DFT results

With HSE06@PBE, we obtain for double perovskite Ba2MgWO6 (Fm-3m) (-0.8% biaxial strain in the (001) plane) a calculated smallest direct gap of 4.743 eV.
With SevenNet-0 (machine-learned potential), we obtain for Ag1 O1 Se1 Y1 (R3m, rhombohedral) a volume of 18.5 Å³/atom.
With PBEsol, we obtain for a freestanding sheet of lead(II) selenite (in-plane strain: +0.75%, biaxial) an electron affinity of 2.29 eV.
Calculations on Ge4 Si3 (R3m, rhombohedral) (-1.2% (0001) biaxial strain) with PBE yield a calculated band gap of 0.35 eV.
Calculations on W7Re (C2/m) with r²SCAN yield a density of 19.39 g/cm³, a mean distance to the nearest neighbour of 2.732 Å, a lattice constant a of 5.466 Å, a lattice constant b of 8.937 Å, a β of the conventional cell of 109.5 ° and a mean distance from the Re site to its 8 nearest neighbours of 2.739 Å.
Calculations on zirconium titanium selenide (ZrTiSe$_{4}$) (P2/m, monoclinic) (+1.2% (100) biaxial strain) with r2SCAN+D3(BJ) (remark: doubtful: the gap is so narrow that the bands may be crossed or inverted) yield a calculated smallest direct gap of 0.272 eV.
With PBE+U, we obtain for europium manganese oxide (Eu$_{2}$Mn$_{3}$O$_{5}$) (Immm, orthorhombic) a lattice constant a of 3.442 Å, a lattice constant b of 4.238 Å and a lattice constant c of 19.23 Å.
Calculations on CdPbSeTe (Pmm2) with r²SCAN yield a hole mass (harmonic mean over directions) of 0.540 m_e.
With PET-MAD-S 1.6 (machine-learned potential), we obtain for HfTiO4 (Pmmm) a volume of 11.5 Å³/atom.
With PET-OMat-S (machine-learned potential), we obtain for rock-salt ZrS (Fm-3m) a volume of 17.9 Å³/atom. Experimentally, ZrS (P4/nmm) has a volume of 19.88 Å³/atom (diffraction).
Calculations on intermetallic Au$_{2}$NiSn (F-43m, cubic) with MACE-MPA-0 (machine-learned potential) yield a formation energy of 0.01 eV/atom.
Calculations on In2Al2PAs3 (Cm) (-0.8% uniaxial strain along [010]) with HSE06@PBE yield a calculated smallest direct gap of 1.560 eV.
Calculations on chromium niobium nitride (CrNbN$_{2}$) (P-6m2, hexagonal) (collinear AFM, moments changing sign from one (0001) plane to the next) with PBE yield a density of states within about 0.4 eV of the Fermi level of 0.641 states/eV per atom and a largest spin moment on one atom of 0.000 μB.
With MACE-MPA-0 (machine-learned potential), we obtain for hafnium molybdenum nitride (Hf$_{2}$MoN$_{3}$) (I4/mmm, tetragonal) (remark: without LO-TO splitting) a highest zone-center phonon of 473 cm-1.
Calculations on Ge3 Si5 V2 W2 (Pm, monoclinic) with PET-MAD-S 1.6 (machine-learned potential) yield a formation energy of -0.19 eV/atom.
Calculations on As3 In7 P4 (Cm, monoclinic) with PBEsol yield a lattice constant a of 18.38 Å, a lattice constant b of 4.224 Å, a lattice constant c of 10.33 Å, a density of 5.145 g/cm³, a mean distance to the nearest neighbour of 2.566 Å and a β of the conventional cell of 111.9 °.
With PBE, we obtain for LaYAl2O6 (Fm-3m) a hole mass (harmonic mean over directions) of 0.800 m_e.
With PBEsol, we obtain for thallium indium bromide (Tl$_{2}$InBr$_{3}$) (Cmmm, orthorhombic) a lattice constant a of 5.515 Å, a lattice constant b of 16.56 Å, a lattice constant c of 3.898 Å, a density of 7.121 g/cm³ and a mean distance to the nearest neighbour of 3.373 Å.
With PBEsol, we obtain for L21 CrMn2Al (Fm-3m) (remark: doubtful) a volume of 11.3 Å³/atom.
Calculations on chromium sulfur bromide (Pmmn, orthorhombic) (ferromagnetic) with LDA (VWN) (remark: doubtful: the gap is so narrow that the bands may be crossed or inverted) yield a calculated band gap of 0.07 eV. Experimentally, CrSBr (Pmmn) has an optical gap of 1.37 eV (20 K, exciton resonance from polarised reflectance).
Calculations on silver gold oxide (AgAu$_{3}$O$_{2}$) (R-3m, rhombohedral) (+0.75% (0001) biaxial strain) with revPBE yield an electron effective mass of 0.91 m_e.
Calculations on gallium aluminum arsenide (Ga$_{3}$AlAs$_{4}$) (Amm2, orthorhombic) with HSE06 yield a calculated band gap of 1.35 eV. Experimentally, Ga0.75Al0.25As (alloy, F-43m) has a band gap of 1.81 eV (film, 300 K, direct, reflectivity).
Calculations on Al2 In2 S3 Se1 (Pm, monoclinic) (+0.75% (010) biaxial strain) with HSE06@PBE yield a calculated smallest direct gap of 2.694 eV.
Calculations on Tl3Al (P-6m2) with PW91 yield a volume of 28.3 Å³/atom.
Calculations on intermetallic TaNbRu$_{2}$Co$_{2}$ (Imm2, orthorhombic) (under uniaxial strain of -0.5% in the [010] direction) with r²SCAN yield a lattice constant a of 4.815 Å, a lattice constant b of 4.982 Å, a lattice constant c of 6.944 Å, a density of 11.84 g/cm³, a mean distance to the nearest neighbour of 2.562 Å and a shortest distance from Ta to its first shell of neighbours of 2.827 Å.
With PBE, we obtain for a freestanding sheet of GST-124 (in-plane strain: +1.5%, biaxial) (remark: doubtful: the gap is so narrow that the bands may be inverted) an electron effective mass of 0.09 m_e.
With PBEsol, we obtain for cubic perovskite barium ruthenium trioxide (Pm-3m, cubic) a volume of 12.6 Å³/atom. In the lab, BaRuO3 (R-3m) shows a volume of 13.78 Å³/atom (diffraction).
Calculations on Se2 Te2 V1 W1 (P-6m2, hexagonal) with rev-vdW-DF2 yield a volume of 22.5 Å³/atom.
Calculations on barium titanium tin oxide (Ba$_{2}$TiSnO$_{6}$) (Fm-3m, cubic) (-2.4% (001) biaxial strain) with PBEsol yield a static dielectric constant of 31.4.
With r²SCAN, we obtain for B1 N2 Sb1 (R3m, rhombohedral) a density of 6.263 g/cm³, a mean distance to the nearest neighbour of 1.729 Å, a lattice constant a of 2.890 Å, a lattice constant c of 17.66 Å and a mean distance from the Sb site to its 4 nearest neighbours of 2.253 Å.
With r²SCAN, we obtain for lead hafnium titanium oxide (Pb$_{2}$HfTiO$_{6}$) (I4mm, tetragonal) a formation energy of -2.71 eV/atom.
Calculations on cadmium titanium oxide (Imma, orthorhombic) with GW (G0W0 from PBE) yield a calculated smallest direct gap of 3.453 eV. Experimentally, CdTiO3 (Pnma) has a band gap of 2.8 eV (powder, diffuse reflectance).